Computed values

r²SCAN gives ordered CuIn0.5Al0.5SeS (C2) a volume of 21.3 Å³ per atom.
In the lab, SrZrSi2O7 (P21/c) shows a volume of 13.28 Å³/atom (295 K, diffraction). r²SCAN predicts that SrZrSi2O7 (P21/c) has a volume of 13.4 Å³ per atom.
r2SCAN+U gives YFeTeO6 (P-31c) a volume of 12.5 Å³ per atom.
r2SCAN+rVV10 predicts that InMo3Te3 (P63/m) has a volume of 25.3 Å³ per atom.
Measurements on K3ScSi2O7 (P63/mmc) find a volume of 14.28 Å³/atom (diffraction). r²SCAN predicts that K3ScSi2O7 (P63/mmc) has a volume of 14.4 Å³ per atom.
r²SCAN predicts that Ga3VO7 (R3m) has a volume of 11.9 Å³ per atom.
r²SCAN gives Zr4NbC5 (I4/mmm) a volume of 12.7 Å³ per atom.
r²SCAN predicts that ZnMnCr4S8 (F-43m) has a volume of 18.1 Å³ per atom.
r²SCAN gives La3ScO6 (R-3) a volume of 16.5 Å³ per atom.
In the lab, IrBr3 (C2/m) shows a volume of 25.96 Å³/atom (diffraction). r2SCAN+rVV10 predicts that IrBr3 (C2/m) has a volume of 26.2 Å³ per atom.
When InP (F-43m) is measured, the volume is 25.27 Å³/atom (diffraction). r²SCAN gives NaCl-type InP a volume of 20.7 Å³ per atom.
Experimentally, HfSiSe (P4/nmm) has a volume of 18.27 Å³/atom (diffraction). r²SCAN gives HfSiSe (P4/nmm) a volume of 19.3 Å³ per atom.